Calculated properties

Q: What does r²SCAN give for β-HGaO2 (space group Pmn21)?
A: The mean atomic volume is 7.9 Å³ per atom.
In experiments on HGaO2 (Pnma), the volume is 8.19 Å³/atom (diffraction).

Task: estimate the GGA-PBEsol result for TiMo3CN3 (space group P3m1) (+0.8% biaxial strain in the (0001) plane).
Answer: mean atomic volume 10.0 Å³ per atom

Q: What does PET-OMat-S (machine-learned potential) give for Co2Cu2Al (space group Imm2) (-1.5% uniaxial strain along [100])?
A: The mean atomic volume is 11.7 Å³ per atom.

Q: What does MACE-MPA-0 (machine-learned potential) give for Hf2AlNaO6 (space group P4/mmm)?
A: The mean atomic volume is 13.5 Å³ per atom.

Q: What does PET-OMat-S (machine-learned potential) give for Ni2CoMn (space group Pmmm) (under uniaxial strain of -0.75% in the [010] direction)?
A: The mean atomic volume is 11.4 Å³ per atom.

Q: What does GGA-PBEsol give for Al5Rh (space group Amm2) (under uniaxial strain of -1.5% in the [010] direction)?
A: The mean atomic volume is 15.0 Å³ per atom.

Q: What does GGA-PBE give for TiZrSrBaO6 (space group Pmmm)?
A: The mean atomic volume is 13.8 Å³ per atom.

Q: What does PBEsol+D3(BJ) give for BeLiAs (space group P4/nmm) (+2.25% biaxial strain parallel to (110))?
A: The mean atomic volume is 13.9 Å³ per atom.
Experimentally, unstrained BeLiAs (P4/nmm) has a volume of 14.57 Å³/atom (diffraction).

Task: estimate the rSCAN result for Sn2In2O7 (space group C2/m) (P = 6 GPa).
Answer: mean atomic volume 13.9 Å³ per atom

Q: What does PET-MAD-S 1.6 (machine-learned potential) give for TiHfGeSi3 (space group C2) (+2.4% biaxial strain parallel to (001))?
A: The mean atomic volume is 16.1 Å³ per atom.

Task: estimate the GGA-PBEsol result for wurtzite indium nitride (under uniaxial strain of +1.5% in the [1-100] direction).
Answer: mean atomic volume 15.5 Å³ per atom
As measured, unstrained InN (P63mc) has a volume of 15.39 Å³/atom (diffraction).

Task: estimate the PET-OMat-S (machine-learned potential) result for SnGe4S2Se3 (space group R3m).
Answer: mean atomic volume 23.7 Å³ per atom